Simulation summary

r2SCAN predicts that In<sub>2</sub>N<sub>4</sub>ScY (space group I4/mmm) has an average volume per atom of 12.9 Å³ per atom.
r2SCAN predicts that AgBi<sub>2</sub>CuIn<sub>2</sub> (space group F222) has an average volume per atom of 23.6 Å³ per atom.
PBEsol gives Al<sub>3</sub>CLa<sub>2</sub> (space group Imm2) an average volume per atom of 20.8 Å³ per atom.
r2SCAN+SOC gives Ca<sub>2</sub>PbSb<sub>2</sub> (space group Immm) an average volume per atom of 30.3 Å³ per atom.
GFN1-xTB (tight binding) predicts that GeSiC2 (space group P-4m2) has an average volume per atom of 11.8 Å³ per atom.
PBEsol predicts that Ge5S2Se2Te (space group R3m) (remark: doubtful: it relaxed to a cell whose proportions differ from the given one's by over 8%) has an average volume per atom of 21.6 Å³ per atom.
SevenNet-l3i5 (machine-learned potential) gives Fe2Sb (space group P4/nmm) an average volume per atom of 15.5 Å³ per atom.
PBEsol gives NbSiTa<sub>2</sub> (space group Ama2) ((010) biaxial strain, ε = +0.5%) an average volume per atom of 16.4 Å³ per atom.
r2SCAN gives BGa<sub>3</sub>N<sub>2</sub>P<sub>2</sub> (space group Pm) an average volume per atom of 13.6 Å³ per atom.
PET-OMat-S (machine-learned potential) gives Si<sub>7</sub>Sn (space group I-42m) an average volume per atom of 22.0 Å³ per atom.
r2SCAN+D3(BJ)-ATM gives AuIn<sub>5</sub>Sc (space group P4/mmm) an average volume per atom of 23.1 Å³ per atom.
rMS-RPBEl gives CaF<sub>4</sub>Pb (space group P4/mmm) an average volume per atom of 16.3 Å³ per atom.
r2SCAN predicts that Li2AuIn (space group F-43m) has an average volume per atom of 17.0 Å³ per atom. Experiment gives it a volume of 16.90 Å³/atom (diffraction).
WC predicts that Al<sub>3</sub>P<sub>2</sub>Sb (space group I-4m2) has an average volume per atom of 23.1 Å³ per atom.
PET-OMAD-S (machine-learned potential) gives Pd2Au2Zn (space group I4/mmm) an average volume per atom of 15.1 Å³ per atom.
HSE06 gives Co<sub>3</sub>Mn<sub>4</sub>Ni (space group P4/mmm) (remark: doubtful: the cell isn't fully relaxed) an average volume per atom of 12.9 Å³ per atom.
BEEF-vdW predicts that cubic S<sub>2</sub>Ti has an average volume per atom of 19.9 Å³ per atom. In the lab, S2Ti (C2/m) shows a volume of 39.12 Å³/atom (diffraction).
GFN1-xTB (tight binding) predicts that hexagonal diamond (C) (2H diamond input geometry) has an average volume per atom of 5.6 Å³ per atom. In the lab, it shows a volume of 5.56 Å³/atom (diffraction).
SevenNet-l3i5 (machine-learned potential) gives Al<sub>2</sub>MoZn (space group I4/mmm) an average volume per atom of 15.0 Å³ per atom.
PBEsol predicts that AlTi<sub>2</sub> (space group P6<sub>3</sub>/mmc) has an average volume per atom of 16.1 Å³ per atom.
HSE06 gives Cd<sub>4</sub>Mg<sub>2</sub>S<sub>3</sub>Se<sub>3</sub> (space group Cm) an average volume per atom of 20.8 Å³ per atom.
PBEsol gives In<sub>3</sub>MgNi<sub>2</sub>Rh<sub>2</sub> (space group Fmmm) an average volume per atom of 15.3 Å³ per atom.
PET-OMat-S (machine-learned potential) gives GaSiSrZn<sub>2</sub> (space group I4mm) an average volume per atom of 20.0 Å³ per atom.
SevenNet-0 (machine-learned potential) gives InAl3P2Sb2 (space group Cm) an average volume per atom of 26.4 Å³ per atom.